DFT results

HSE06@PBE predicts that a sheet of SnGeSe2 (space group P21/m) (3 layers) (remark: doubtful: the step to a band edge, which was taken from another method's bands, may not hold here) has an EA of 3.29 eV.
PW91 predicts that As substituting for Si in Ti3Co3GeSi2 (space group P-62m) (25% As) has a near-Fermi-level density of states (DOS, window half-width ≈ 0.4 eV) of 0.741 states/eV per atom.
GGA-PBE predicts that the (100) surface of TaNi3 (space group Pmmn) (4.3 Å film) has a calculated energy gap of 0.00 eV.
HSE gives O_P (next to 3 Al and 1 Ga) in GaAlP2 (space group P3m1, no. 156) (1 out of 18) (remark: doubtful) a net spin magnetisation per cell of 1 Bohr magnetons.
r²SCAN predicts that Br substituting for S in MgCdSSe (space group R3m) (1 in 7) (remark: doubtful: it includes the strain energy of another functional's geometry) has a substitution energy E_sub of 1.23 eV.
GGA-PBE gives a (010) slab of ZrTiN (space group Cmmm, no. 65) (15.4 Å thick layer) a work function φ of 3.31 eV.
DFT-LDA predicts that theta-Al2Cu has a formation enthalpy of -0.19 eV per atom. As measured, Al2Cu (I4/mcm) has a formation enthalpy of -9.75 kcal/mol (298 K).
PET-OMat-S (machine-learned potential) gives neutral V_Mn in CuMnSb (space group I-4m2, no. 119) (supercell size: 24 atoms, reference: pure elements) (remark: doubtful) a ΔE_f of -0.82 eV.
GGA-PBE predicts that a (110) slab of V2RuFe (space group P4/mmm, no. 123) (4.1 Å thick layer) (remark: doubtful: it includes the strain energy of another functional's geometry) has a surface energy per unit area of 2.49 J m⁻².
r²SCAN predicts that Si5C2Ge3 (space group Cm, no. 8) has a near-Fermi-level density of states (DOS, window half-width ≈ 0.2 eV) of 0.099 states/eV per atom.
GGA-PBEsol predicts that the (110) surface of LaH3 (space group Fm-3m) (7.8 Å film) has an EA of 1.86 eV.
HSEsol gives a (11-20) slab of CdZnSeTe (space group P3m1, no. 156) (8.5 Å thick layer) an ionisation energy of 6.03 eV.
r²SCAN predicts that neutral V_Te in hafnium ditelluride (space group P-3m1, no. 164) (27-atom supercell, Hf-rich conditions) (remark: doubtful: it includes the strain energy of another functional's geometry) has a ΔE_f of 1.47 eV.
LAK gives Zr6C5N (space group P-3m1, no. 164) a near-Fermi-level density of states (DOS, window half-width ≈ 0.4 eV) of 0.148 states/eV per atom.
r²SCAN+D4 predicts that O_N in boron nitride (space group F-43m, no. 216) (1 out of 27) (remark: doubtful: it includes the strain energy of another functional's geometry) has a substitution energy E_sub of 2.48 eV.
GGA-PBE gives a (100) slab of hafnium titanate (space group P-42_1m, no. 113) (4.8 Å thick layer) an ionisation energy of 7.78 eV.
HSEsol gives the (100) surface of TiWO5 (space group Pmn21) (5.7 Å film) a calculated lowest direct band-gap energy E_dir of 3.760 eV.
r²SCAN+rVV10 gives an atomically thin sheet of alpha-mercurous molybdate (2 monolayers) an EA of 4.77 eV.
EAM (force field) predicts that a (11-20) slab of MgCu3 (space group R-3m, no. 166) (5.4 Å thick layer) has a surface energy per unit area of 0.99 J m⁻².
GGA-PBE predicts that the (100) surface of SnGeO4 (space group Cmmm) (9.7 Å film) has an ionisation energy of 7.97 eV.
GGA-PBE gives a (10-11) slab of NbFe6Ge6 (space group P6/mmm, no. 191) (11.5 Å thick layer) a near-Fermi-level density of states (DOS, window half-width ≈ 0.2 eV) of 0.914 states/eV per atom, a spin polarisation near the Fermi level of -10.77 % and a maximum spin magnetic moment on a single atom of 2.232 Bohr magnetons.
GGA-PBEsol predicts that a (11-20) slab of KSrCO3F (space group P-6m2, no. 187) (7.8 Å thick layer) has an ionisation energy of 5.47 eV.
r²SCAN predicts that a (110) slab of tetragonal chromium monoboride (6.1 Å thick layer) has a mean distance to the closest neighbouring atom of 1.905 angstrom, a slab thickness between the outermost nuclei of 5.113 angstrom and a minimum atomic pair distance r_min of 1.717 angstrom.
HSE06@PBE predicts that cadmium diphosphide (space group I4_122, no. 98) has a calculated energy gap of 1.28 eV. Experiment gives CdP2 (phase not stated) a band gap of 1.93 eV (approximate).
optB88-vdW gives an atomically thin sheet of TaSnSe4 (space group P2/m, no. 10) (2 monolayers) a work function φ of 5.56 eV.
GGA-PBE predicts that 3C-silicon carbide has a compression modulus of 213 GPa. Measurements on it find a bulk modulus of 224 GPa (β (cubic)).
r²SCAN predicts that a (010) slab of GaAlSb2 (space group Cm, no. 8) (8.4 Å thick layer) has a work function φ of 4.65 eV.
rev-vdW-DF2 gives a sheet of Ti2SnS3Se3 (remark: doubtful) a work function φ of 5.79 eV.
PET-MAD-S 1.6 (machine-learned potential) predicts that PtPdSi2 (space group Pmn21) has a Voigt–Reuss–Hill shear modulus of 73.23 GPa and an isotropic Young's modulus in the Voigt–Reuss–Hill (VRH) scheme of 190.9 GPa.
GGA-PBEsol predicts that a (10-10) slab of Ca3Ag3P2As (space group P-62m, no. 189) (18.1 Å thick layer) has a surface energy per unit area of 1.08 J m⁻².
GGA-PBE predicts that niobium diarsenide (space group C2/m, no. 12) has an average volume per atom of 18.4 A^3/atom. Experimentally, it has a volume of 18.01 Å³/atom (295 K, diffraction).
GGA-PBE predicts that yttria (space group R-3c, no. 167) has a formation enthalpy of -3.55 eV per atom. In the lab, Y2O3 (C) shows a formation enthalpy of -1905.3 kJ/mol (298 K).